Calculated properties

Ru2Ge3 in I4/mmm
functional: DFT (LDA)
calculated energy gap: 0.00 eV
experiment: Ru2Ge3 (tetragonal (high-temperature), P-4c2): band gap 0.34 eV (high-temperature phase, from resistivity, resistivity vs temperature)

monoclinic Hf2S3 in C2/m, (010) slab, d_slab = 5.3 Å
functional: WC
calculated energy gap: 0.00 eV

rock-salt lead polonide, (001) slab, d_slab = 13.1 Å
functional: TASK
calculated energy gap: 1.62 eV

B2 VTc
functional: DFT (r2SCAN)
calculated energy gap: 0.00 eV

NH4At in P-43m, (110) surface, 9.2 Å film
functional: hybrid DFT (HSE06)
calculated energy gap: 3.16 eV

Sr2Pt2Al3 in C2/m
functional: optB88-vdW
calculated energy gap: 0.00 eV

orthorhombic V2Cr2GaSe8 in Imm2, (110) slab, d_slab = 15.1 Å
functional: HSEsol
calculated energy gap: 1.10 eV

MnFeAl2 in Cmcm, (110) surface, 4.1 Å film
functional: hybrid DFT (HSE06)
calculated energy gap: 0.00 eV

orthorhombic Hf2Ti4SiGeO16 in Immm
functional: LAK
calculated energy gap: 2.39 eV

orthorhombic Hf3TiIn in Cmcm
functional: hybrid DFT (HSE06)
calculated energy gap: 0.00 eV

monoclinic AgBi2S3F in P21/m, (010) slab, d_slab = 9.8 Å
functional: DFT-PBEsol
calculated energy gap: 1.01 eV

orthorhombic CsZnAgS2 in Cmme
functional: r2SCAN-L
calculated energy gap: 2.45 eV
experiment: band gap 2.12 eV (UV-vis diffuse reflectance)

orthorhombic InGa2P2Sb in Imm2, (010) slab, d_slab = 8.2 Å
functional: HSEsol
calculated energy gap: 0.82 eV

tetragonal CsTl2NbTe4 in I-42m
functional: hybrid DFT (HSE06)
calculated energy gap: 2.29 eV

La3Ni in Pnma, (100) surface, 10.5 Å film
functional: DFT (r2SCAN)
calculated energy gap: 0.00 eV

B19 WIr, (110) slab, d_slab = 3.5 Å
functional: hybrid DFT (HSE06)
calculated energy gap: 0.00 eV

tetragonal Rh5Pt2 in I4/mmm
functional: hybrid DFT (HSE06)
calculated energy gap: 0.00 eV

tetragonal RuAl8 in I4/mmm, (001) slab, d_slab = 7.8 Å
functional: HSE12s
calculated energy gap: 0.00 eV

monoclinic Nb5V in C2/m, (100) slab, d_slab = 14.5 Å
functional: r2SCAN+SOC
calculated energy gap: 0.00 eV

orthorhombic Ti2In in Cmcm, (001) slab, d_slab = 12.0 Å
functional: HSEsol
calculated energy gap: 0.00 eV

Hf2ZrNbN4 in R-3m, (11-20) surface, 4.7 Å film
functional: DFT (LDA)
calculated energy gap: 0.00 eV

monoclinic Pt4S2Se3Te3 in Cm
functional: HSE06+D3(BJ)
calculated energy gap: 0.00 eV

tetragonal HfNb2VC4 in I4/mmm
functional: hybrid DFT (HSE06)
calculated energy gap: 0.00 eV

monoclinic Pb2SeTe in P2/m, (110) slab, d_slab = 11.5 Å
functional: hybrid DFT (HSE06)
calculated energy gap: 1.06 eV
experiment: bulk PbSe0.5Te0.5 (alloy, Fm-3m): band gap 0.3 eV (300 K, optical gap)

monoclinic Sn2Si3Ge2C in Pm
functional: N12
calculated energy gap: 0.00 eV

monoclinic Zr2CoS4 in Cm, (010) slab, d_slab = 5.4 Å
functional: DFT-PBEsol
remark: doubtful: the gap is so narrow that the bands may be crossed or inverted
calculated energy gap: 0.11 eV

tetragonal AgAu3In8 in P422
functional: DFT (r2SCAN)
calculated energy gap: 0.00 eV

tetragonal BaPdZnSb2 in P4/nmm, (110) slab, d_slab = 4.8 Å
functional: HSE03+SOC
calculated energy gap: 0.00 eV

monoclinic SnPb5SeTe2S3 in Pm
functional: r2SCAN50
calculated energy gap: 2.29 eV

Pd4Cu3Sn2 in C2/m
functional: DFT-PBEsol
calculated energy gap: 0.00 eV

ZrTa2N in P4/nmm, (100) surface, 9.9 Å film
functional: BEEF-vdW
calculated energy gap: 0.00 eV

orthorhombic SrInGaS4 in I222
functional: PBEsol+D3(BJ)
calculated energy gap: 2.31 eV